YInMn2O7 (Imma) was studied in r2SCAN-L, where its max. atomic spin moment ms equals 2.771 Bohr magnetons.

Within DFT-PBEsol, CdSr2MnO5 (Immm) (remark: not the ground state) is found to have a max. atomic spin moment ms of 2.585 Bohr magnetons.

Within hybrid DFT (HSE06), Mn2S3 (R-3c) (at 1.5 GPa) is found to have a max. atomic spin moment ms of 3.435 Bohr magnetons.

Within WC, FePd4Au (Pmmm) (spins up-down-up-down) is found to have a max. atomic spin moment ms of 3.209 Bohr magnetons and an energy difference E − E(ferromagnetic start) of 89.85 meV per Fe atom.

SrFeBi2O6 (R3) (spins parallel) was studied in DFT (r2SCAN), where its max. atomic spin moment ms equals 4.000 Bohr magnetons.

H8Ni3P2O12 (P21/c) was studied in PBEsol+SOC, where its max. atomic spin moment ms equals 1.613 Bohr magnetons and its max. abs. orbital moment on a single atom equals 0.154 Bohr magnetons.

Within TASK, Na3RuF7 (Cm) (on the lattice of Ag3RuF7) is found to have a max. atomic spin moment ms of 1.695 Bohr magnetons.

Within hybrid DFT (HSE06), LiLa2RuO6 (P21/c) (-2% uniaxial strain along [100]) is found to have a max. atomic spin moment ms of 2.118 Bohr magnetons. In experiments on unstrained LiLa2RuO6 (P21/c), the ordered moment is 2.2 μB (powder, for Ru, neutron diffraction).

Within hybrid DFT (HSE06), BaSc2FeO6 (R-3) is found to have a max. atomic spin moment ms of 2.040 Bohr magnetons.

Within hybrid DFT (HSE06), Pd6MnNiS8 (P2/m) is found to have a max. atomic spin moment ms of 4.325 Bohr magnetons.

Within LAK, SrCrF4 (I4/mcm) (spins alternating (101) planes) is found to have a max. atomic spin moment ms of 3.703 Bohr magnetons.

NiTa2Cl12 (P-1) (-2.4% uniaxial strain along [100]) was studied in hybrid DFT (HSE06), where its max. atomic spin moment ms equals 1.697 Bohr magnetons.

Within SCAN, MgV2O4 (I41/amd) is found to have a max. atomic spin moment ms of 1.756 Bohr magnetons. Experimentally, it has an ordered moment of 0.7 μB (for V, neutron diffraction).

Within PBEsol+SOC, GdLuO3 (P63/mmc) (on the lattice of GdScO3) is found to have a max. atomic spin moment ms of 6.719 Bohr magnetons and a max. abs. orbital moment on a single atom of 0.020 Bohr magnetons.

ordered CrSeCl0.5I0.5 (Pmm2) (+3% biaxial strain in the (001) plane) was studied in rev-vdW-DF2, where its max. atomic spin moment ms equals 3.036 Bohr magnetons, its strain-induced change in total energy equals 14.51 meV atom⁻¹ and its mean in-plane stress σ∥ (positive = tensile) equals 3.157 GPa.

SrMnIn3 (Pm-3m) was studied in DFT (LDA), where its max. atomic spin moment ms equals 2.229 Bohr magnetons.